We ran PET-OMat-S (machine-learned potential) on Heusler TiCu2Al and found that its volume is 13.6 Å^3/atom. In experiments on it, the volume is 13.66 Å³/atom (diffraction).
We ran GFN1-xTB (tight binding) on indium phosphide (InP) and found that its volume is 26.7 Å^3/atom. Experimentally, it has a volume of 25.03 Å³/atom (diffraction).
We ran PET-MAD-S 1.6 (machine-learned potential) on Pb5HgSSe5 (R3) and found that its volume is 34.5 Å^3/atom.
We ran HSEsol on Ba3Sr3Ir3Al2Ga (Cm) (-1.6% uniaxial strain along [010]) and found that its volume is 33.9 Å^3/atom.